Benchmark for Rb2FeF5 (Pnma)

Volume: calculated: r²SCAN+U 16.42 Å³/atom | expt.: 16.48 Å³/atom (diffraction)
Curie-Weiss temperature: calculated: r²SCAN+U -128 K | expt.: -125 K (Curie-Weiss fit above 220 K)